Calculations on Fe3TlS3 (iron thallium sulfide) (P63/m, #176) with DFT (PBE) yield a crystal density of 5.805 g/cm³, an average distance from each atom to its closest neighbor of 2.427 Å, an a-axis lattice constant of 8.647 Å, a length of lattice vector c of 4.135 Å and a mean bond length between the S site and its 4 nearest neighbours of 2.312 Å. Calculations on cubic LaAlO3 (-0.8% uniaxial strain along [111]) with SCAN yield a strain energy of 0.739 meV atom⁻¹ and a uniaxial stress (tension positive) of -3.257 GPa. Calculations on SeO2 (Pmc21, #26) with HSE06@PBE yield a calculated smallest direct gap of 5.247 eV. Calculations on LaLuO3 (lanthanum lutetium oxide) (P-3m1, #164) with DFT (PBE) yield a calculated band gap of 4.07 eV. Experimentally, LaLuO3 (perovskite, Pnma) has an optical gap of 5.6 eV. With DFT (PBEsol), we obtain for LiCuTi4S8 (lithium copper titanium sulfide) (F-43m, #216) (-2% uniaxial strain along [111]) (remark: doubtful) an average DOS within approximately ±0.4 eV of the Fermi level of 0.484 states/eV per atom. With DFT (LDA), we obtain for PtSn4 intermetallic (Ccce, #68) (+1.5% biaxial strain in the (001) plane) a calculated band gap of 0.00 eV. As measured, unstrained PtSn4 (orthorhombic PtSn4 type, Ccce) has a band gap of 0 eV (metallic, no gap). With revPBE, we obtain for HfVN2 (hafnium vanadium nitride) (Imm2, #44) a total magnetic moment per atom of 0.22 μB per atom. With DFT (PBE), we obtain for GeSc4Te7 (P-3m1, #164) (-0.8% biaxial strain in the (0001) plane) an electron effective mass m* of 0.57 m0. With PBE+SOC, we obtain for a sheet of TiS2 an in-plane ⟨Y2D⟩ of 73.89 N/m. Calculations on ordered Sn0.25Si0.75O2 (C2/m, #12) (-1% biaxial strain in the (010) plane) with DFT (PBEsol) (remark: without LO-TO splitting) yield a maximum zone-center phonon frequency (no LO-TO splitting) of 890 cm-1. With DFT (PBEsol), we obtain for Pb2GeGa5 (P3m1) a formation energy from the elements of 0.14 eV per atom. With PET-OMAD-S (machine-learned potential), we obtain for CSi3 (R-3m, #166) a volume per atom of 15.2 A^3/atom. With DFT (PBEsol), we obtain for InAlO3 (indium aluminum oxide) (R32, #155) an elastic constant C33 of 293.7 GPa, an elastic constant C44 of 83.01 GPa, a VRH Poisson's ratio of 0.305, a longitudinal sound speed in the polycrystalline material of 7.347 km/s, an isotropic aggregate VS of 3.892 km/s and a Debye temperature derived from elastic moduli of 589.7 K. With DFT (PBEsol), we obtain for Mo6C5 (molybdenum carbide) (C2/m, #12) a minimum first-shell coordination distance d_min of C of 1.997 Å and a d_max from C to its first coordination shell of 2.199 Å. Calculations on PdNi6Al intermetallic (P4/mmm, #123) (+1.6% biaxial strain in the (001) plane) with DFT (PBE) yield a calculated band gap of 0.00 eV. With DFT (PBE), we obtain for PtS2 (Pnnm) an average DOS within approximately ±0.2 eV of the Fermi level of 0.430 states/eV per atom. Calculations on GeC (Cm, #8) (+1.2% uniaxial strain along [010]) with PET-OMAD-S (machine-learned potential) yield a strain energy of 1.609 meV atom⁻¹ and a uniaxial stress (tension positive) of 3.354 GPa. With DFT (PBE), we obtain for Ti2MoFe intermetallic (P2/m, #10) (+1% uniaxial strain along [001]) a d_max from Mo to its first coordination shell of 3.103 Å and an average transverse strain of -0.314 %. With DFT (PBEsol), we obtain for a 2D sheet of NbMo2S4TeSe (remark: doubtful) a work function of 5.18 eV. With DFT (PBE), we obtain for Y2PdInSn4 (P4/mmm) an average DOS within approximately ±0.2 eV of the Fermi level of 0.478 states/eV per atom. With DFT (r2SCAN), we obtain for Ga2Al2N2AsP (P2, #3) (+0.5% biaxial strain in the (001) plane) a strain energy of 0.459 meV atom⁻¹ and a direction-averaged in-plane stress σip (positive for tension) of 0.929 GPa. Calculations on YScGaN3 (yttrium scandium gallium nitride) (Imm2, #44) (-1.5% biaxial strain in the (001) plane) with DFT (PBEsol) yield an a-axis lattice constant of 3.148 Å, a unit-cell parameter b of 4.593 Å, a length of lattice vector c of 9.580 Å, a crystal density of 5.889 g/cm³, an average distance from each atom to its closest neighbor of 2.180 Å and a minimum first-shell coordination distance d_min of Y of 2.288 Å. Calculations on Ga4As3N (P-43m, #215) with RPBE+D3 (remark: doubtful) yield an average DOS within approximately ±0.2 eV of the Fermi level of 0.077 states/eV per atom. Calculations on VWN2Se2 (P4/mmm, #123) (+3% biaxial strain in the (001) plane) with DFT (LDA) yield a total magnetic moment per atom of 0.12 μB per atom.